Simulation summary

- Al2SSe2 (space group I41md): PET-OMat-S (machine-learned potential) stiffness matrix element C44 19.02 GPa, Poisson's ratio (Voigt–Reuss–Hill average) 0.216, isotropic aggregate V_P 4.276 km/s, shear sound speed (polycrystalline) 2.572 km/s, θ_D^el 278.5 K
- NaLiV2S4 (space group P-3m1): PET-OMAD-S (machine-learned potential) formation enthalpy -1.2 eV/atom
- CsCl-type BaTe: r2SCAN (remark: without LO-TO splitting) highest optical phonon frequency at Γ 68 cm-1
- MgZn2S3 (space group I-4m2), at 1 gigapascals: r2SCAN computed E_g 3.1 eV
- Pt2Br5ClI2 (space group Cm): HSE06+D3(BJ) computed E_g 1.0 eV
- BaRh2Sn (space group R-3m), uniaxially strained by +0.75% along [0001]: HSE12s atomic volume 24 Å³ per atom
- MgAg2Al2 (space group C2/m), at 3 gigapascals: HSE06 frequency of the lowest Γ-point optical mode (negative values denote imaginary frequencies) 66.83 cm-1
- SrSe2 (space group I4/mmm): r2SCAN computed E_g 0.0 eV
- RbLiBr2 (space group R-3m): PBEsol frequency of the lowest Γ-point optical mode (negative values denote imaginary frequencies) 69.62 cm-1, orientationally averaged electronic relative permittivity ε_r,∞ 3.063, direction-averaged n(0) 1.750, signed birefringence (n_ε − n_ω) 0.023
- ZnCd4S4Te (space group I-4): HSE06 formation enthalpy -0.8 eV/atom
- LaZr2Zn (space group P4/mmm): MS-PBEl atomic volume 23 Å³ per atom
- ScSn2TaO6 (space group Amm2): LDA orientationally averaged effective hole mass (harmonic average) 0.532 m0
- MgZn7S4Se4 (space group P3m1): HSE06 computed minimum direct band gap 2.608 eV
- PtSi2 (space group Fm-3m): PBEsol atomic volume 16 Å³ per atom
- TiPtHg (space group P4/nmm): HSE12s atomic volume 18 Å³ per atom
- W3In (space group Pm-3n): PBEsol formation enthalpy 0.4 eV/atom
- Ta8SiC3 (space group P-3m1): r2SCAN formation enthalpy -0.4 eV/atom
- NaCl-type MgTe, at 0.5 gigapascals: PBEsol+SOC computed E_g 0.2 eV; vs experiment: MgTe (F-43m) at ambient pressure: band gap 3.67 eV (2 K)
- TaRu2Ge (space group Fm-3m): optB88-vdW atomic volume 15 Å³ per atom
- rocksalt CrC, ε_biax = -1.6% in the (110) plane: revTPSS magnetic moment per atom 0.8 μB per atom
- CaPbHf2O6 (space group Imm2), +3% biaxial strain in the (100) plane, other dimensions held: HSE06 computed minimum direct band gap 4.585 eV
- MgCu4In (space group F-43m), on the lattice of YCu4In: PBEsol density of states within about 0.2 eV of the Fermi energy 0.469 states/eV per atom
- K2Be2PAs (space group P-6m2): LDA (remark: doubtful) average electron effective mass 0.28 m0
- Ca4Ag3AuSb4 (space group Imm2): r²SCAN+SOC atomic volume 26 Å³ per atom